DFT results

We ran PBEsol+DMFT on a (110) slab of CoNiCuAl3 (No. 99) (6.1 Å thick layer) and found that its calculated electronic band gap is 0.00 eV.
We ran hybrid DFT (HSE06) on a (001) slab of BaAsF (No. 63) (8.7 Å thick layer) and found that its calculated electronic band gap is 0.00 eV.
We ran DFT (LDA) on WAs4 (C2/c) and found that its calculated electronic band gap is 0.00 eV.
When LaY3In2 (No. 26) is calculated with DFT (r2SCAN), the calculated electronic band gap is 0.00 eV.
We ran DFT (PBEsol) on the (001) surface of CrAu8Ag2 (P-1) (15.1 Å film) (remark: not the ground state) and found that its calculated electronic band gap is 0.00 eV.
When a (100) film of K2MgGeSe4 (about 12 Å thick (on the ordered crystal's own axes), with Te for the outermost Se) is calculated with hybrid DFT (HSE06), the calculated electronic band gap is 2.57 eV.
When a (11-20)-oriented film of SrMgZn2Ge2 (~9 Å thick, indexed on the ordered crystal's axes, outermost Zn replaced by Ag) is calculated with hybrid DFT (HSE06), the calculated electronic band gap is 0.00 eV.
When Ga2Al2Te5Se (No. 1) is calculated with evGW0@r²SCAN, the calculated electronic band gap is 1.82 eV.
When the (100) surface of Sr2NiO3Cl (P4/nmm) (7.6 Å film) is calculated with DFT (LDA), the calculated electronic band gap is 0.00 eV.
We ran DFT (PBEsol) on the (11-20) surface of SnHgS2 (R-3m) (5.4 Å film) and found that its calculated electronic band gap is 0.92 eV.
We ran DFT (r2SCAN) on the (110) surface of Nb3In (P4/mmm) (4.8 Å film) and found that its calculated electronic band gap is 0.00 eV. As measured, bulk Nb3In (Pm-3n) has a band gap of 0 eV (a metal, no gap).
When a (100) slab of NaBeP (No. 129) (5.6 Å thick layer) is calculated with vdW-DF3-opt1, the calculated electronic band gap is 0.80 eV.
When KNa2GaH6 (No. 225) is calculated with HSE12s, the calculated electronic band gap is 2.25 eV.
When a (10-10) slab of Ca6AuSb2 (No. 189) (21.3 Å thick layer) is calculated with r²SCAN+SOC, the calculated electronic band gap is 0.00 eV.
We ran hybrid DFT (HSE06) on a (100)-oriented film of Ta5Ga3 (thickness ~10 Å, Ge replacing the outermost Ga atoms) and found that its calculated electronic band gap is 0.00 eV.
We ran hybrid DFT (HSE06) on the (010) surface of NbMoAl6 (C2/m) (7.7 Å film) and found that its calculated electronic band gap is 0.00 eV.
When a (11-20) film of LaYO2 (about 13 Å thick (on the ordered crystal's own axes)) is calculated with HSE12+SOC, the calculated electronic band gap is 0.00 eV.
We ran PBEsol+DMFT on ScMn3S4 (No. 221) (remark: not the ground state) and found that its calculated electronic band gap is 0.00 eV.
When a (010) slab of LaAsS (No. 62) (9.8 Å thick layer) is calculated with TASK, the calculated electronic band gap is 0.00 eV.
We ran hybrid DFT (HSE06) on monoclinic Ga2S3 (Cc) and found that its calculated electronic band gap is 3.01 eV. Experimentally, it has a band gap of 2.8 eV.
When a (10-11) slab of NaMnCl3 (No. 148) (16.2 Å thick layer) is calculated with HSE12s, the calculated electronic band gap is 5.23 eV.
We ran rMS-RPBEl on Ti4AuC2As (P-6m2) and found that its calculated electronic band gap is 0.00 eV.
When Cd2Hg4Se5S (No. 1) is calculated with hybrid DFT (HSE06), the calculated electronic band gap is 0.46 eV.
We ran hybrid DFT (HSE06) on a (110) slab of L21 Zr2TiAl (9.5 Å thick layer) and found that its calculated electronic band gap is 0.00 eV.